DFT results

Formula, Space group, System, Theory, Remark, Result, observed
Mg4Zn2S3Te3, P3m1, -, PET-OMat-S+D3(BJ) (machine-learned potential), without LO-TO splitting, highest phonon wavenumber at q = 0 (without LO–TO splitting) 377 cm^-1, -
LaFe2Si, #194, -, PET-OMat-S (machine-learned potential), without LO-TO splitting, highest phonon wavenumber at q = 0 (without LO–TO splitting) 402 cm^-1, -
Cd5ZnSe4Te2, #156, -, SOGGA, without LO-TO splitting, highest phonon wavenumber at q = 0 (without LO–TO splitting) 218 cm^-1, -
Co2AgCu, #99, -, EAM (force field), -, VRH shear modulus G 44.53 GPa; Young's modulus (Voigt–Reuss–Hill average) 120.3 GPa; single-crystal elastic constant C11 201.9 GPa; single-crystal elastic constant C12 76.36 GPa; single-crystal elastic constant C13 122.9 GPa; single-crystal elastic constant C33 166.6 GPa, -
Ag2CuSiS2Se2, #5, -, HSE06, doubtful: it includes the strain energy of another functional's geometry, heat of formation -0.3 eV/atom, -
Ni7Si, #187, -, PET-OMat-S (machine-learned potential), without LO-TO splitting, highest phonon wavenumber at q = 0 (without LO–TO splitting) 315 cm^-1, -
Mo4Cu3, #69, -, HISS, doubtful: it relaxed to a cell whose proportions differ from the given one's by over 8%, atomic volume 14 Å^3/atom, -
BiTe, #225, -, HSE06, -, atomic volume 33 Å^3/atom, volume = 33.85 Å³/atom (diffraction)
Hf3Ta2CrN6, #156, -, MACE-MPA-0 (machine-learned potential), without LO-TO splitting, highest phonon wavenumber at q = 0 (without LO–TO splitting) 622 cm^-1, -
ordered Ge3Sn0.5Si1.5C3, #6, (001)-plane biaxial strain: +1%, rSCAN, -, m_e* 0.30 m0, -
CaYCo, #63, "spin-polarized, FM", r2SCAN, -, heat of formation -0.1 eV/atom, -
Nb5Pb, #65, (010)-plane biaxial strain: +0.5%, r2SCAN+SOC, -, DOS within ~0.2 eV of E_F 0.789 states/eV per atom, -